RhSiS (P2₁/c, #14) | r2SCAN | enthalpy of formation: -0.64 eV per atom
LuScSe₄ (P4/nmm, #129), superlattice with a 2 + 2 repeat | PET-OMat-S (machine-learned potential) | enthalpy of formation: -1.36 eV per atom
Fe₂GaGe (Fm3̄m, #225) | r2SCAN (remark: doubtful: it includes the strain energy of another functional's geometry) | enthalpy of formation: 0.26 eV per atom
AgBi (Pmma, #51) | WC (remark: doubtful: it includes the strain energy of another functional's geometry) | enthalpy of formation: 0.05 eV per atom
Nb3Zn (Pm-3n) | r2SCAN | enthalpy of formation: -0.02 eV per atom
YSc2Pd3 (P4/mmm) | rMS-RPBEl | enthalpy of formation: -0.91 eV per atom
B2 HfRu (Pm3̄m, #221) | LDA | enthalpy of formation: -0.78 eV per atom [expt.: formation enthalpy = -183.6 kJ/mol (calorimetry)]
YNiCuCd (R3m, #160) | PBEsol | enthalpy of formation: -0.21 eV per atom
Cr3Si-type Mo₃Sn | TPSS (remark: doubtful: it includes the strain energy of another functional's geometry) | enthalpy of formation: 0.01 eV per atom
ordered Fe₂NiAl₀.₅Ga₀.₅ (P4̄m2, #115), superlattice with a 2 + 2 repeat | LDA (remark: doubtful: it includes the strain energy of another functional's geometry) | enthalpy of formation: -0.21 eV per atom
ordered Cd₀.₇₅Mg₀.₂₅Se₀.₅S₀.₅ (R3m, #160), superlattice with a 2 + 2 repeat | PBEsol | enthalpy of formation: -0.76 eV per atom
ScAlO₃ (Pm3̄m, #221) | MS2 (remark: doubtful: it includes the strain energy of another functional's geometry) | enthalpy of formation: -2.95 eV per atom
YRuPd (Imma) | TM (remark: doubtful: it includes the strain energy of another functional's geometry) | enthalpy of formation: -0.46 eV per atom
ordered Al₀.₅In₀.₅B₂ (Pmmm, #47), superlattice with a 1 + 1 repeat | RPA@r²SCAN (remark: doubtful: it includes the strain energy of another functional's geometry) | enthalpy of formation: 0.32 eV per atom
MoPtSi (Pnma) | r²SCAN+SOC (remark: doubtful: it includes the strain energy of another functional's geometry) | enthalpy of formation: -0.49 eV per atom
ordered Sr₀.₅Ca₀.₅RhO (P4̄m2, #115), superlattice with a 1 + 1 repeat | r2SCAN | enthalpy of formation: -1.40 eV per atom